DFT results

## Hg2Zn5Se2Te5 (R3m)
r2SCAN meta-GGA results
crystal density: 6.282 g cm⁻³
avg. NN distance r_NN: 2.612 Å
unit-cell parameter a: 4.330 Å
lattice parameter c: 74.42 Å
average nearest-neighbor distance at the 4-coordinate Hg site: 2.730 Å

## Li2HCl (R-3m, rhombohedral), +2% (0001) biaxial strain
WC results
conduction-band effective mass: 0.47 m₀

## strontium nickelate (Pm-3m, cubic)
r2SCAN meta-GGA results
remark: doubtful
DOS near E_F (about ±0.2 eV): 0.862 states/eV per atom
maximum site-projected spin moment: 0.932 μ_B

## Sr2GeF8 (C2/m, monoclinic)
r2SCAN meta-GGA results
unit-cell parameter a: 9.863 Å
unit cell dimension b: 7.471 Å
lattice parameter c: 4.681 Å
crystal density: 4.086 g cm⁻³
avg. NN distance r_NN: 2.021 Å
lattice angle β of the conventional cell: 109.6 degrees

## Bi2Si3O9 (P63/m, hexagonal)
TPSS results
calculated VBM–CBM gap: 3.8 eV

## wurtzite GaP (P63mc), +4.5% shear strain between [1-100] and [0001]
HSE06 hybrid DFT results
calculated direct gap E_g,dir: 2.094 eV
hole conductivity effective mass (directional harmonic mean): 0.288 m₀
strain energy per atom: 6.020 meV atom⁻¹
shear stress component: 2.105 GPa
measured: GaP (P63mc): band gap = 2.19 eV (nanostructure, film, 10 K, photoluminescence excitation); unstrained GaP (zincblende, F-43m): hole mass = 0.5 m_e (300 K)

## Hf4ZrN4 (I4/m), -1.5% biaxial strain in the (001) plane, other dimensions held
r2SCAN meta-GGA results
remark: doubtful: the average over energy may be far from the value at the Fermi level itself, and can even change the other way
DOS near E_F (about ±0.2 eV): 0.428 states/eV per atom

## CoPtNi3Al5 (P4mm), P4mm order with 18% unlike pairs
OFR2 results
DOS near E_F (about ±0.4 eV): 0.464 states/eV per atom

## HfWS3Se (R3m, rhombohedral), at the lattice parameters of TiWS3Se
r2SCAN+D3(BJ) results
DOS near E_F (about ±0.2 eV): 0.211 states/eV per atom

## S2As2O9 (P21/c, monoclinic), P = 1 GPa
HSE12 results
calculated VBM–CBM gap: 6.4 eV

## In2MoO6 (I-42m, tetragonal)
r2SCAN meta-GGA results
formation energy from the elements: -1.9 eV per atom

## Pb2HgSSe2 (I4mm, tetragonal)
DFT (PBEsol) results
cell volume per atom: 26 Å3/atom

## HfSn2PtSe8 (P2/m, monoclinic)
PET-OMat-S+D3(BJ) (machine-learned potential) results
frequency of the lowest Γ-point optical mode (negative values denote imaginary frequencies): -37.59 cm^-1

## Hf3SiO8 (I-42m, tetragonal)
r2SCAN meta-GGA results
calculated VBM–CBM gap: 5.2 eV

## Mg3Pd4Ga2 (P-3m1, trigonal), -2.4% (0001) biaxial strain
SOGGA results
remark: doubtful
strain energy per atom: 14.94 meV atom⁻¹

## Al3As2Sb (Immm, orthorhombic)
DFT-LDA results
calculated VBM–CBM gap: 0.0 eV